Computed values

We ran HSE06@PBE on the (110) surface plane of MgPb2SeTe2 (space group I4mm) (t_film = 12.6 Å) and found that its computed band gap is 1.0 eV.
We ran PBEsol on the (11-20) surface plane of VLiOS (space group R3m) (t_film = 7.4 Å) (remark: doubtful: the gap is so narrow that the bands may be crossed or inverted) and found that its computed band gap is 0.1 eV.
We ran HSE06@PBE on lutetium oxide (space group P-3m1) and found that its computed band gap is 6.1 eV. As measured, Lu2O3 (cubic, Ia-3) has a band gap of 5.8 eV.
When the (100) surface plane of NiSi2P3 (space group Imm2) (t_film = 10.5 Å) is calculated with r2SCAN, the computed band gap is 0.0 eV.
When the (110) surface plane of AlCuNi (space group I4mm) (t_film = 8.2 Å) is calculated with LDA, the computed band gap is 0.0 eV.
We ran PBE on Co2PtNiSi4 (space group Pm) and found that its computed band gap is 0.0 eV.
We ran PBEsol+SOC on a film, in (111) orientation, of Cd3Pd (approximately 7 Å thick, with Hg on the outermost Cd sites) and found that its computed band gap is 0.0 eV.
We ran HSE06@PBE on the (010) surface plane of SnSi5 (space group Imm2) (film thickness: 5.9 Å, termination: H) and found that its computed band gap is 1.8 eV.
When PtPdSe2S2 (space group P-1) is calculated with HSE06@PBE, the computed band gap is 1.0 eV.
When the (100) surface plane of GaAgBeS3 (space group P-1) (t_film = 14.6 Å) is calculated with LDA, the computed band gap is 0.9 eV.
When a sheet of InGaSSe (space group R3m) (2 layers) is calculated with HSE06@PBE, the computed band gap is 1.9 eV.
We ran HSE06 on the (100) surface plane of chromium tantalate (space group Pmn2_1) (t_film = 9.1 Å) and found that its computed band gap is 2.8 eV. Measurements on bulk CrTaO4 (alloy, P42/mnm) find a band gap of 2.82 eV (UV-vis diffuse reflectance).